Computed values

According to LAK, ordered In₀.₃₇₅Ga₀.₆₂₅As₀.₈₇₅Sb₀.₁₂₅ (Pm, monoclinic) has a reflectance at 589 nm of 35.36 %, a refractive index at 589 nm of 3.858, a refractive index at 193 nm of 1.318 and an extinction coefficient at 193 nm of 2.519. According to WC, B2 NiMn (Pm-3m) (+1% uniaxial strain along [001]) has a density of states within about 0.2 eV of the Fermi level of 0.800 states/eV per atom, a mean Fermi velocity of 3.220 10⁵ m/s, a spin polarisation near the Fermi level of -62.41 % and a largest spin moment on one atom of 3.327 μB. At the r²SCAN level, FePSe (P2₁/c, monoclinic) (+1.5% uniaxial strain along [001]) (remark: doubtful: the gap is so narrow that the bands may be inverted) shows a mean electron mass of 1.82 electron masses. At the PBEsol level, intermetallic CrRh (Amm2, orthorhombic) shows a density of states within about 0.4 eV of the Fermi level of 0.961 states/eV per atom, a shear modulus (Hill average) of 116.4 GPa, a Young's modulus (Hill average) of 307.1 GPa, a Poisson's ratio (Hill average) of 0.319, a longitudinal speed of sound in a polycrystal of 6.521 km/s and a transverse speed of sound in a polycrystal of 3.360 km/s. At the PBEsol level, NdAlH₆ (neodymium aluminum hydride) (R-3m, rhombohedral) (remark: not the ground state) shows a net moment of 0.38 μB per atom. According to r2SCAN+rVV10, Hf2TiSe4Te2 (C2/m) (remark: doubtful: it includes the strain energy of another functional's geometry) has an energy of formation of -1.26 eV per atom. At the SevenNet-0 (machine-learned potential) level, Cu2SiSe4 (I-42m) (+2.4% biaxial strain in the (110) plane) shows an energy relative to the unstrained cell of 4.510 meV/atom and a mean in-plane stress, positive in tension of 1.268 GPa. According to BEEF-vdW, ordered Cd₀.₆Mg₀.₄Se₀.₈Te₀.₂ (R3m, rhombohedral) has a mean electron mass of 0.11 electron masses. According to PBEsol, an isolated sheet of NbSe₂Cl₂ (-2% uniaxial strain in its plane, at right angles to a shortest lattice vector) has a mean electron mass of 1.34 electron masses. At the PBEsol level, intermetallic MnGa₄ (Im-3m, cubic) (+3% shear strain between [110] and [001]) (remark: not the ground state) shows a density of states within about 0.2 eV of the Fermi level of 0.443 states/eV per atom, a spin polarisation near the Fermi level of 45.24 %, a largest spin moment on one atom of 0.582 μB, an energy relative to the unstrained cell of 3.581 meV/atom and a shear stress of 2.258 GPa. In the lab, unstrained MnGa4 (cubic PtHg4 type, Im-3m) shows an ordered moment of 0.8 μB (for Mn, 1.5 K, neutron powder diffraction). At the HSE12 level, intermetallic Y₂PdMn₃Sn₄ (P-4m2, tetragonal) (on the lattice of Y2PdMn3Ga4) shows a computed band gap of 0.00 eV. According to r²SCAN, intermetallic Co₂Zn₂GaSn (Amm2, orthorhombic) has a volume of 15.6 Å³ per atom. According to MACE-MPA-0 (machine-learned potential), PdPtSe₄ (palladium platinum selenide) (Pca2₁, orthorhombic) has an energy of formation of -0.25 eV per atom. At the revTPSS level, HfWSe₄ (hafnium tungsten selenide) (P2/m, monoclinic) shows a density of states within about 0.2 eV of the Fermi level of 0.526 states/eV per atom. According to PET-OMAD-S (machine-learned potential), NbMoSnC (P-3m1) has an energy of formation of -0.29 eV per atom. According to r²SCAN, Ce3Ni2B2N3 (I4/mmm) (-1% biaxial strain in the (001) plane) has a volume of 12.6 Å³ per atom. In the lab, unstrained Ce3Ni2B2N3 (I4/mmm) shows a volume of 13.01 Å³/atom (diffraction). According to LDA, intermetallic MnRhCoAl (P-42m, tetragonal) has a net moment of 1.01 μB per atom. According to PBEsol, ordered Ga₀.₅Al₀.₅BP₂ (P3m1, trigonal) (remark: doubtful: the gap is so narrow that the bands may be inverted) has a hole mass (harmonic mean over directions) of 0.370 m_e. According to PBEsol, intermetallic MnCo₄Ga₃ (Pmmm, orthorhombic) has an energy of formation of -0.25 eV per atom. According to GW (G0W0@PBEsol), K₂RbAsF₆ (Fm-3m, cubic) has an onset of strong absorption (10 per μm) of 6.640 eV, a reflectance at 589 nm of 3.514 %, a refractive index at 589 nm of 1.461, an extinction coefficient at 589 nm of 0.000, a refractive index at 193 nm of 1.801 and an extinction coefficient at 193 nm of 0.001. At the PET-OMAD-S (machine-learned potential) level, Zr₅TaGe₄ (zirconium tantalum germanide) (P4/m, tetragonal) (-2% biaxial strain in the (001) plane) shows a volume of 18.0 Å³ per atom. At the rev-vdW-DF2 level, Ag2Bi2O2SSe (P4mm) shows a mean electron mass of 0.20 electron masses. According to PBEsol+DMFT, intermetallic MnFe₂PtNi₂ (P4mm, tetragonal) has a largest lasting moment of a d shell in the paramagnet of 3.394 μB and a largest instantaneous moment of a d shell of 3.586 μB. According to PET-MAD-S 1.6 (machine-learned potential), MoPb₃S₆Se₂ (C2/m, monoclinic) has a volume of 26.9 Å³ per atom. At the RPA@r2SCAN level, Al2Mo5 (C2/m) shows an energy of formation of -0.10 eV per atom. At the PBEsol level, GaAl₄N₂As₃ (I-4m2, tetragonal) (remark: without LO-TO splitting) shows a top optical phonon of 530 cm⁻¹. At the LDA level, YbRu₃B₂ (ytterbium ruthenium boride) (P6/mmm, hexagonal) (remark: doubtful: the average over energy may be far from the value at the Fermi level itself, and can even change the other way) shows a density of states within about 0.2 eV of the Fermi level of 1.635 states/eV per atom. According to PET-OMat-S (machine-learned potential), ZrPtGe (zirconium platinum germanide) (Pnma, orthorhombic) (+0.5% biaxial strain in the (001) plane) has an energy relative to the unstrained cell of 0.763 meV/atom and a mean in-plane stress, positive in tension of 1.386 GPa. At the PBEsol level, intermetallic Mn₂Ir₃Zn (P4/mmm, tetragonal) (remark: not the ground state) shows a density of states within about 0.2 eV of the Fermi level of 0.882 states/eV per atom, a spin polarisation near the Fermi level of 8.68 % and a largest spin moment on one atom of 0.748 μB. According to r²SCAN, V2MoO8 (C2) has a mean electron mass of 0.91 electron masses. At the SevenNet-l3i5 (machine-learned potential) level, lead metastannate (R-3, rhombohedral) shows a volume of 17.3 Å³ per atom. In experiments on PbSnO3 (Fd-3m), the volume is 15.39 Å³/atom (diffraction). At the LDA level, Pb₂CdS₂Se (Immm, orthorhombic) shows a computed band gap of 0.22 eV.